DFT results

formula, symmetry, system, functional, remark, result, expt.
Ag₁₀YK, P6/mmm, -1.6% uniaxial strain parallel to [11̄00], PET-OMAD-S (machine-learned potential), -, volume 20.1 Å³ per atom, -
In₃ScO₆, R3, -, HSE06 hybrid DFT, -, theoretical band gap 3.46 eV, -
MoW₂NbSe₈, Pmm2, "biaxial ε∥ = +0.75%, (010) plane", DFT (PBE), "doubtful: the average over energy may be far from the value at the Fermi level itself, and can even change the other way", density of states within about 0.4 eV of the Fermi level 0.252 states/eV per atom, -
Zn₅Mg₃SSe₇, Pm, "biaxial ε∥ = +3%, (010) plane", DFT (PBE), -, theoretical band gap 1.27 eV, -
KO4Br, I41/a, -, PW91, -, hole mass (harmonic mean over directions) 4.787 m_e, -
MnP-type NiSi, -, -, DFT (PBEsol), -, density of states within about 0.2 eV of the Fermi level 0.246 states/eV per atom, -
Ni₂Pt₃MnFe₂, Pmmm, -, DFT (PBEsol), -, volume 12.9 Å³ per atom, -
In₈Te₃Se₃S₂, Pm, -, r2SCAN+D3(BJ), doubtful: it includes the strain energy of another functional's geometry, formation energy -0.59 eV per atom, -
Mo₃S₅Te, -, freestanding sheet, vdW-DF2, -, theoretical band gap 1.11 eV, -
HfZr2TiO8, I-4, +2% uniaxial strain along [001], DFT (PBEsol), -, lattice constant a 4.995 Å; lattice constant c 10.57 Å; density 6.763 g/cm³; mean distance to the nearest neighbour 1.969 Å; shortest distance from Hf to its first shell of neighbours 2.027 Å; longest distance from Hf to its first shell of neighbours 2.027 Å, -
cubic GeTe, -, -, DFT (PBE), -, volume 27.0 Å³ per atom, volume = 27.27 Å³/atom (diffraction)
KRbSb₂O₆, P4/mmm, -, DFT (PBEsol), -, formation energy -1.57 eV per atom, -
ordered In₀.₅Ga₀.₅P, P4̄m2, constrained to the InGaAs₂ lattice, DFT (PBE), -, elastic constant C44 37.81 GPa; Poisson's ratio (Hill average) 0.115; longitudinal speed of sound in a polycrystal 4.389 km/s; transverse speed of sound in a polycrystal 2.894 km/s; elastic Debye temperature 315.9 K, -
RuScLa₂O₆, P4/mmm, -, r2SCAN meta-GGA, -, theoretical band gap 0.00 eV, -
AlLaSi, I4₁md, -, DFT (PBE), -, lowest optical phonon at the zone centre (negative if imaginary) 106.7 cm⁻¹, -
ordered Sn₀.₁₂₅Ge₀.₁₂₅Si₀.₇₅, Cm, "biaxial ε∥ = +0.8%, (010) plane", GFN1-xTB (tight binding), -, volume 23.5 Å³ per atom, -
L12 TaCo3, Pm-3m, -, MACE-MPA-0 (machine-learned potential), without LO-TO splitting, highest zone-center phonon frequency 231 cm⁻¹, -
body-centered cubic Ta, -, -, DFT (PBEsol), -, density of states within about 0.2 eV of the Fermi level 1.305 states/eV per atom; mean Fermi velocity 6.148 10⁵ m/s; melting point 2962 K, melting point = 3269 K (commercially pure)
CsCl-type AuLi, Pm3̄m, -, r2SCAN meta-GGA, -, density of states within about 0.2 eV of the Fermi level 0.222 states/eV per atom; mean Fermi velocity 11.82 10⁵ m/s, -
Ti₂HfN₃, I4/mmm, "(001) biaxial strain, ε∥ = +2.25%, ε⊥ = 0", DFT (PBE), -, "density of states within about 0.2 eV of the Fermi level 0.413 states/eV per atom; energy relative to the unstrained cell 20.89 meV/atom; mean in-plane stress, positive in tension 13.49 GPa", -
WN, P6₃mc, -, DFT (PBEsol), -, volume 10.0 Å³ per atom, WN (P-6m2): volume = 10.23 Å³/atom (diffraction)
Mo₂Nb, I4/mmm, -, SevenNet-0 (machine-learned potential), -, lowest optical phonon at the zone centre (negative if imaginary) 123.7 cm⁻¹, -
TaNbO5, Pmc21, -, DFT (PBEsol), -, theoretical smallest direct gap 2.687 eV, -
ScGe₂SbSe₅, P3m1, -, r2SCAN meta-GGA, -, hole mass (harmonic mean over directions) 0.434 m_e, -
rhombohedral AlLaO₃, -, "(112̄0) biaxial strain, ε∥ = +3%, ε⊥ = 0", DFT-LDA, -, "hole mass (harmonic mean over directions) 1.354 m_e; energy relative to the unstrained cell 26.61 meV/atom; mean in-plane stress, positive in tension 13.18 GPa", -
AuNaCs₂Cl₆, I4/mmm, "biaxial ε∥ = -1.2%, (110) plane", DFT (PBE), -, lattice constant a 7.374 Å; lattice constant c 11.77 Å; density 3.624 g/cm³; mean distance to the nearest neighbour 2.690 Å; shortest distance from Cl to its first shell of neighbours 2.334 Å; longest distance from Cl to its first shell of neighbours 2.603 Å, -
Al₂GaInO₆, Cm, "biaxial ε∥ = +4.5%, (100) plane", DFT (PBEsol), -, lattice constant a 11.89 Å; lattice constant b 3.225 Å; lattice constant c 6.107 Å; density 4.908 g/cm³; mean distance to the nearest neighbour 1.852 Å; shortest distance from Al to its first shell of neighbours 1.779 Å, -
Ti₄CN, I4̄m2, "biaxial ε∥ = +0.5%, (001) plane", DFT (PBEsol), -, lattice constant a 4.178 Å; lattice constant c 8.776 Å; density 4.714 g/cm³; mean distance to the nearest neighbour 2.052 Å; shortest distance from Ti to its first shell of neighbours 2.041 Å; longest distance from Ti to its first shell of neighbours 2.095 Å, -
ZrTiTe4, -, "sheet, +3% biaxial strain in its plane", DFT-LDA, doubtful, density of states within about 0.2 eV of the Fermi level 0.309 states/eV per atom, -
Se, P3121, -, DFT-LDA, -, density 5.746 g/cm³; mean distance to the nearest neighbour 2.447 Å; lattice constant a 3.929 Å; lattice constant c 5.123 Å; mean distance from the Se site to its 2 nearest neighbours 2.447 Å, "a = 4.3, c = 4.89 Å (diffraction); Se (phase not stated): density = 4800 kg/m³ (at STP)"
cubic AlAs, -, +3% uniaxial strain parallel to [001], GFN1-xTB (tight binding), -, "energy relative to the unstrained cell 3.060 meV/atom; uniaxial stress, positive in tension 1.585 GPa", -
InV₄C₃, P6₃/mmc, "(0001) biaxial strain, ε∥ = +4.5%, ε⊥ = 0", PW91, -, theoretical band gap 0.00 eV, -